Calculated properties

Calculations on the (11-20) surface of Hf2ZnC (space group R-3m) (9.7 Å thick film) with HSE06 yield a DOS near EF (about ±0.2 eV) of 0.475 states/eV per atom. With r2SCAN, we obtain for neutral interstitial C in Hf3C2Sb (space group P6_3/mmc) (supercell size: 36 atoms) a maximum host-atom displacement of 0.194 Å. Calculations on a neutral vacant Au site (site 3 of 3) in Sr2Au4AgZn3 (space group P-4m2) (supercell size: 30 atoms) with HSE06 yield a DOS near EF (about ±0.4 eV) of 0.344 states/eV per atom. Calculations on a (0001)-oriented film of Fe (~8 Å thick, outermost Fe replaced by Ni) with r2SCAN yield a magnetic moment per atom of 1.69 μB/atom. With r2SCAN, we obtain for In2Al5GaB2P10 (space group Cm) (remark: doubtful: it includes the strain energy of another functional's geometry) a mixing energy relative to InGa3BP5 and InAl3BP5 in the R3m structure of 0.233 meV/atom. With HSEsol, we obtain for the (100) surface of Pt2Cu5Ge (space group Pbam) (10.5 Å thick film) a theoretical energy band gap of 0.00 eV. With rev-vdW-DF2, we obtain for the (11-20) surface of Hf2CSb (space group R-3m) (8.5 Å thick film) a work function Φ of 4.36 eV. Experiment gives undoped Sr2SnO4 (Cmce) an optical gap of 4.6 eV (roughly, at an unstated temperature, by optical absorption). Calculations on S replacing O (4-fold site) in Sr2SnO4 (space group Cmce) (site fraction 1/16) with HSE06 yield a theoretical max. energy gap near EF of 3.589 eV and a theoretical occupied-unoccupied gap of 3.589 eV. With PBEsol, we obtain for the (11-20) surface of Rh3Co4 (space group R-3m) (6.5 Å film) a work function Φ of 4.56 eV. With LDA, we obtain for the (10-10) surface of La2Cu6P3 (space group P-62m) (18.5 Å film) a work function Φ of 3.14 eV. Calculations on Ge replacing As in Bi4As2Se3 (space group P-3m1) (site fraction 1/8) with optB88-vdW yield a theoretical max. energy gap near EF of 0.318 eV and a theoretical occupied-unoccupied gap of 0.000 eV. With HSE06, we obtain for neutral interstitial As in SrRh6SiAs3 (space group P-6m2) (supercell size: 33 atoms) a DOS near EF (about ±0.4 eV) of 0.331 states/eV per atom. With PBEsol, we obtain for La4Cd2Zn2Sb3PO4 (space group Fmm2) a density of 6.865 g/cm3, an avg. NN distance rNN of 2.530 Å, a unit cell dimension a of 8.412 Å, a length of lattice vector b of 8.429 Å, a unit cell dimension c of 18.71 Å and an average bond length from Sb to its 4 closest atoms of 2.799 Å. Calculations on Ta8Ag3Au (space group P1) with HSE06 (remark: doubtful: it includes the strain energy of another functional's geometry) yield a formation energy from the elements of 0.19 eV per atom. With r2SCAN, we obtain for neutral antisite Si on the Cu sublattice (12-fold site) in ScCu6Si2 (space group P4/mmm) (supercell size: 36 atoms) a DOS near EF (about ±0.4 eV) of 0.309 states/eV per atom. Calculations on the (100) surface of CaCu2Al2 (space group P4/nmm) (4.1 Å thick film) with r2SCAN yield a γ_surf of 1.15 J m⁻². With optB86b-vdW, we obtain for neutral interstitial O in Tl2CO3 (space group C2/m) (36-atom cell, chemical potentials of the pure elements) (remark: doubtful: it includes the strain energy of another functional's geometry) a formation energy of 0.11 eV. Calculations on the (101) surface of tetragonal U3Si (9.7 Å thick film) with r2SCAN yield a γ_surf of 1.75 J m⁻². Calculations on neutral antisite Pd on the Mn sublattice in MnPd2Ga (space group P4/mmm) (32-atom cell, chemical potentials of the pure elements) with PBEsol yield a formation energy of -0.80 eV. Calculations on Te replacing Sb in Ba4SbBiO (space group I4mm) (site fraction 1/5) with B1WC yield a largest atomic spin magnetic moment of 0.012 Bohr magnetons. Calculations on a neutral Po interstitial in Pb2Bi2S3Po2 (space group P-3m1) (36-atom cell) with rVV10 (remark: doubtful) yield a net μ_spin per cell of 0.444 Bohr magnetons and a largest atomic spin magnetic moment of 0.129 Bohr magnetons. Calculations on the (10-10) surface of Ag5Se (space group P-62m) (17.5 Å thick film) with rMS-RPBEl yield a work function Φ of 4.82 eV. With PBEsol+DMFT, we obtain for a (100)-oriented film of Pt8Al (approximately 8 Å thick, {110} in cubic notation, with nickel replacing the outermost platinum) a maximum PM-phase persistent d-shell moment of 0.811 Bohr magnetons, a maximum instantaneous local moment of a d shell of 1.059 Bohr magnetons and a quasiparticle mass enhancement of 2.662. With PBEsol, we obtain for Ta2V2Si4As3P (space group I4mm) a volume per atom of 14.7 Å³/atom.